Compound  Space group  System  Theory  Remark  Result  experimental value
Cs2FeGaS4  C2  +3% biaxial strain in the (001) plane  WC  doubtful  electron effective mass m* 3.85 m0  -
WC-type MoP  -  ε_[0001] = -2.4%, uniaxial  PBEsol  -  atomic volume 14.2 A^3/atom  unstrained MoP (P-6m2): volume = 14.35 Å³/atom (diffraction)
MgSnAs$_{2}$  R3m  ε_[0001] = -3%, uniaxial  PBEsol  -  atomic volume 27.7 A^3/atom  -
CsCl-type LaHg  Pm-3m  -  PBE  -  E$_{form}$ -0.50 eV atom⁻¹  -